* GaAsO4 (space group C2221): DFT-r2SCAN computed band-gap energy 4.02 eV
* Ti2TaMoC3 (space group P-1), -1% biaxial strain in the (010) plane: DFT-r2SCAN computed band-gap energy 0.00 eV
* MgCdZnHgS4 (space group Pmm2), on the lattice of MgCdZnHgSe4: DFT-r2SCAN computed band-gap energy 1.18 eV
* Mo3S4Se2 (space group Cm): GFN1-xTB (tight binding) (remark: doubtful: it relaxed to a cell whose proportions differ from the given one's by over 8%) computed band-gap energy 1.05 eV
* Ba3Sn5 (space group Cmcm), +1% biaxial strain in the (001) plane: PBEsol+D3(BJ) computed band-gap energy 0.00 eV
* MnTiVS4 (space group Cm): DFT (LDA) computed band-gap energy 0.00 eV
* YNi2Zn (space group Pmma): LAK computed band-gap energy 0.00 eV
* YI3 (space group P63/m), on the lattice of NpI3: DFT-HSE06 computed band-gap energy 3.09 eV
* Ge2CdBi2 (space group I4/mmm), on the lattice of Sn2CdBi2: vdW-DF3-opt1 computed band-gap energy 0.00 eV
* Fe3Zn (space group Fm-3m): PBEsol+SOC computed band-gap energy 0.00 eV
* Zr4S2Se5Te (space group P3m1), -1.5% biaxial strain in the (0001) plane, other dimensions held: HSE06+D3(BJ) computed band-gap energy 0.00 eV
* AlNbO4 (space group P21212): GW (G0W0 from r2SCAN) computed band-gap energy 3.87 eV
* BaSrCa4O6 (space group C2/m): evGW0@PBEsol computed band-gap energy 4.93 eV
* Mn2Au3 (space group I4/mmm), +1% biaxial strain in the (001) plane: PBEsol+DMFT computed band-gap energy 0.00 eV
* SrBi2SnO6 (space group R3), -0.8% biaxial strain in the (10-10) plane: DFT-r2SCAN (remark: doubtful: the cells may differ in a second way, such as a distortion that only some of them made, so their differences needn't come from the stated change) computed band-gap energy 3.34 eV
* CaIrAlSn (space group Cmc21), at 2 GPa: DFT-HSE06 computed band-gap energy 0.00 eV
* ZrNiSi3 (space group Cmmm), at 12 GPa: HISS+SOC computed band-gap energy 0.00 eV
* SrZrO3 (space group Cmcm), +5.4% shear strain between [100] and [001]: DFT-HSE06 computed band-gap energy 5.02 eV
* C23H25NO4 (space group P-1), at 2 GPa: rVV10 (remark: doubtful: the cell isn't fully relaxed) computed band-gap energy 1.69 eV
* InSc2Al4N7 (space group R3m), on the lattice of InGa2Al4N7: DFT-HSE06 computed band-gap energy 2.98 eV
* Ti5Au (space group P4/mmm): vdW-DF3-opt2 computed band-gap energy 0.00 eV
* SrNb2O6 (space group P-31m), -0.8% biaxial strain in the (0001) plane: vdW-DF3-opt1 computed band-gap energy 3.86 eV; vs lab value: unstrained SrNb2O6 (P21/c): band gap = 4.18 eV (powder, UV-vis diffuse reflectance absorption edge)
* V3NiO8 (space group Cm): PBEsol+DMFT computed band-gap energy 0.47 eV
* CoPt5Si3 (space group I-4m2): DFT-PBEsol computed band-gap energy 0.00 eV
* ZrCoGe (space group Pnma), -2% uniaxial strain along [010]: HISS computed band-gap energy 0.00 eV
* YFeGa (space group P4/nmm), -1% biaxial strain in the (110) plane: DFT-r2SCAN computed band-gap energy 0.00 eV
* HfTiIr4Zn2 (space group I4mm): DFT-PBEsol computed band-gap energy 0.00 eV
* MoMnIrGe (space group F-43m), +2% uniaxial strain along [001], other dimensions held: PBEsol+DMFT computed band-gap energy 0.00 eV
* Cd4HgS4Te (space group Imm2): DFT-PBEsol computed band-gap energy 0.21 eV
* BiNb2Te3 (space group P-3m1), on the lattice of BiSb2Te3: HSE06+D3(BJ) computed band-gap energy 0.00 eV
* SrMoO3 (space group Imma), +1.6% biaxial strain in the (001) plane: DFT-r2SCAN computed band-gap energy 0.00 eV
* Ba4SiCl4 (space group C2/m): DFT-HSE06 computed band-gap energy 0.72 eV